DFT results

Compound; Symmetry; Case; experiment; Functional; Remark; Result
V3Au5; Amm2; on the lattice of V3Ir5; -; r2SCAN+D3(BJ); doubtful; magnetic moment 0.29 μ_B/atom
MoNbCSn; P-3m1; -; -; PET-MAD-S 1.6 (machine-learned potential); -; compression modulus 147 GPa
ordered In0.2Al0.8As0.2Sb0.8; R3m, no. 160; -0.75% [11-20] uniaxial strain; -; HSE03; -; computed direct gap Eg,dir 0.351 eV
HgZn3S3Te; P3m1; -; -; PET-MAD-S 1.6 (machine-learned potential); -; "elastic constant C44 20.29 GPa; Poisson's ratio (Voigt–Reuss–Hill average) 0.329; vL (polycrystal) 4.082 km/s; vt (polycrystal) 2.062 km/s; Debye temperature from elastic wave velocities 241.0 K"
LaPdHgGa2; I-4m2, no. 119; -; -; PBEsol; -; minimum optical phonon frequency ω_min at the Γ point (imaginary modes negative) 38.28 cm-1
ordered Sr0.75Ca0.25O; Pm-3m, no. 221; -0.5% [001] uniaxial strain; -; PBEsol; -; minimum optical phonon frequency ω_min at the Γ point (imaginary modes negative) 62.08 cm-1
BeCN2; I-4m2, no. 119; ε_biax = +1.5% in the (001) plane; -; DD-r2SCANH; -; computed direct gap Eg,dir 6.763 eV
HgSnBi2; I-42d, no. 122; -; -; r²SCAN; -; "crystal density 7.940 g cm⁻³; average distance from each atom to its closest neighbor 2.918 Å; unit-cell edge length a 6.788 Å; lattice constant c 13.38 Å; ⟨d⟩ from the Hg site to its 4 NNs 2.909 Å"
SrRuPb2O6; R-3, no. 148; -; -; PBEsol; -; "average DOS within approximately ±0.2 eV of the Fermi level 0.379 states/eV per atom; spin polarization near EF 22.67 %; VRH shear modulus G 33.40 GPa; Young's modulus E in the Hill approximation 89.10 GPa; elastic constant C11 146.8 GPa; elastic constant C12 82.74 GPa"
Sb2ZrO5; Cmc21, no. 36; -; -; r²SCAN; without LO-TO splitting; highest Γ-point phonon frequency 821 cm-1
CsBrF2; P63/mmc, no. 194; -; -; PBEsol; -; static k value 5.9
ScAuO2; P63/mmc, no. 194; ε_biax = +1% in the (0001) plane; -; PBEsol; -; "minimum optical phonon frequency ω_min at the Γ point (imaginary modes negative) 44.55 cm-1; lattice thermal conductivity (κxx + κyy + κzz)/3 at 300 K 11.93 W/mK; phonon thermal conductivity κph in the plane normal to c at 300 K 9.842 W/mK; lattice thermal conductivity κL along c at 300 K 16.10 W/mK; direction-averaged lattice contribution to the thermal conductivity at 300 K with every element isotopically pure 11.93 W/mK"
cubic BaFeO3; Pm-3m; +2.4% biaxial strain in the (111) plane, other dimensions held; unstrained BaFeO3 (cubic perovskite, Pm-3m): saturation moment per atom = 0.7 μB (powder, in a saturating field, magnetisation); LDA; -; magnetic moment 0.69 μ_B/atom
AlBP2; R3m, no. 160; 3 GPa; -; PET-OMAD-S (machine-learned potential); -; volume per atom 15.3 Å³ per atom
Nb6Cr; C2/m, no. 12; -; -; PBEsol; -; minimum optical phonon frequency ω_min at the Γ point (imaginary modes negative) 96.55 cm-1
HfNH; F-43m, no. 216; -; -; HSE06; -; computed E_gap 3.02 eV
Tl4H4Te3Se; P1, no. 1; -; -; N12; doubtful: it includes the strain energy of another functional's geometry; formation enthalpy 0.00 eV/atom
V5Ir; Cmmm, no. 65; -; -; r2SCAN-L; -; computed E_gap 0.00 eV
YbAgSb; F-43m, no. 216; -; YbAgSb (Pnma): volume = 24.57 Å³/atom (diffraction); r²SCAN; -; volume per atom 25.6 Å³ per atom
CuNiO2; C2/m, no. 12; ε_biax = -1% in the (001) plane; -; PBEsol; -; "average DOS within approximately ±0.2 eV of the Fermi level 0.324 states/eV per atom; mean carrier speed at the Fermi energy 2.493 10⁵ m/s; spin polarization near EF 82.33 %; largest on-site spin moment 1.077 μB; strain energy Es 1.344 meV per atom; mean biaxial stress (tension positive) -2.297 GPa"
Li4HfS4; I-42m; -; -; optB88-vdW; -; minimum optical phonon frequency ω_min at the Γ point (imaginary modes negative) 117.4 cm-1
Zn2Cd3In2S8; F222, no. 22; -; -; r²SCAN; -; "orientationally averaged effective hole mass (harmonic average) 0.569 m₀; highest Gamma-point phonon wavenumber of the calculated cell 327.1 cm-1; enthalpy of mixing ΔH_mix from the I-4m2 end members Zn5In2S8 and Cd5In2S8 6.959 meV per atom"
MgSn2Se2Te; P3m1; -; -; HSE06; doubtful; computed E_gap 0.22 eV
YScHf; I4mm, no. 107; -; -; PBEsol; without LO-TO splitting; highest Γ-point phonon frequency 185 cm-1